Simulation summary

hexagonal WMoS2Se2 in P-6m2 (uniaxial strain ∥ [1-100]: +1%, transverse dimensions constant) was studied in PBE, where its computed smallest valence-to-conduction band gap at the same k-point equals 0.645 eV. When WMoS2Se2 (alloy, P63/mmc) is measured, the optical gap is 1.74 eV (nanostructure, UV-Vis absorbance).
monoclinic MgZnW2O8 in P2 ((001)-plane biaxial strain: +2%, cell clamped out of plane) was studied in PBE, where its computed smallest valence-to-conduction band gap at the same k-point equals 3.110 eV.
Within PBE, Al2PSb in P3m1 is found to have a computed smallest valence-to-conduction band gap at the same k-point of 0.229 eV.
Within HSE06, orthorhombic ditantalum pentoxide in Pmmn (ε_biax = +2.25% in the (001) plane) is found to have a computed smallest valence-to-conduction band gap at the same k-point of 4.215 eV. Measurements on unstrained Ta2O5 (Amm2) find a band gap of 4.0 eV (powder, diffuse reflectance).
Within PBE, orthorhombic sodium cuprate(III) in Cmcm is found to have a computed smallest valence-to-conduction band gap at the same k-point of 0.639 eV.
Within HSEsol, rhombohedral perovskite rubidium germanium triiodide (ε_biax = +3% in the (10-10) plane) is found to have a computed smallest valence-to-conduction band gap at the same k-point of 0.833 eV.
Within vdW-DF2, tetragonal Y2Sc4InN7 in I4mm is found to have a computed smallest valence-to-conduction band gap at the same k-point of 0.259 eV.
orthorhombic SnGeSi2O8 in Imm2 was studied in HSE06, where its computed smallest valence-to-conduction band gap at the same k-point equals 4.585 eV.
AlTaO4 in C2/m (+3% shear strain between [010] and [001]) was studied in PBE, where its computed smallest valence-to-conduction band gap at the same k-point equals 4.378 eV.
Within HSE06, a 2D form of SnGeSe2 (strained +2.4% along both in-plane axes) is found to have a computed smallest valence-to-conduction band gap at the same k-point of 1.794 eV.
rock-salt rubidium chloride was studied in GW (G₀W₀@PBEsol), where its computed smallest valence-to-conduction band gap at the same k-point equals 7.815 eV. Experimentally, it has a band gap of 8.2 eV (rocksalt, 80 K, direct, Γ15(3/2)-Γ1 interband threshold, optical absorption).
A 2D form of copper tungsten sulfide (strained +1% along both in-plane axes) was studied in HSE06, where its computed smallest valence-to-conduction band gap at the same k-point equals 2.750 eV.
Within revPBE+D3(BJ), InAlSe3 in P63/mmc (on the lattice of InAlS3) is found to have a computed smallest valence-to-conduction band gap at the same k-point of 1.133 eV.
monoclinic Ge3Si3N8 in Pm ((001)-plane biaxial strain: +1.6%, cell clamped out of plane) was studied in HSE06@PBE, where its computed smallest valence-to-conduction band gap at the same k-point equals 4.631 eV.
Within PBE, NbVO5 in Cm (-3.6% biaxial strain in the (001) plane) is found to have a computed smallest valence-to-conduction band gap at the same k-point of 2.099 eV.
Within LDA, cubic ScAl3N4 in P-43m is found to have a computed smallest valence-to-conduction band gap at the same k-point of 3.702 eV.
Within HSEsol, InN in F-43m (-1.5% biaxial strain in the (001) plane) is found to have a computed smallest valence-to-conduction band gap at the same k-point of 0.309 eV. When unstrained InN (zincblende, F-43m) is measured, the band gap is 0.61 eV (direct).
tetragonal SnSrHf2O6 in P4/mmm was studied in PBEsol, where its computed smallest valence-to-conduction band gap at the same k-point equals 3.022 eV.
InGaO3 in Cm was studied in HSE06@PBE, where its computed smallest valence-to-conduction band gap at the same k-point equals 2.637 eV. Experimentally, InGaO3 (β-Ga2O3 type, C2/m) has a band gap of 3.3 eV (approximate).
Within rev-vdW-DF2, cubic Cs2AgYF6 in Fm-3m is found to have a computed smallest valence-to-conduction band gap at the same k-point of 3.547 eV.
orthorhombic Al3InN4 in Cmmm was studied in PW91, where its computed smallest valence-to-conduction band gap at the same k-point equals 3.430 eV.
W2TeO9 in Cmmm was studied in HSE06@PBE, where its computed smallest valence-to-conduction band gap at the same k-point equals 3.097 eV.
Within HSE06, tetragonal SnSiGe2 in P-4m2 is found to have a computed smallest valence-to-conduction band gap at the same k-point of 0.698 eV.
Within HSEsol, tetragonal KBa4Sb3O in I4/mcm is found to have a computed smallest valence-to-conduction band gap at the same k-point of 1.700 eV.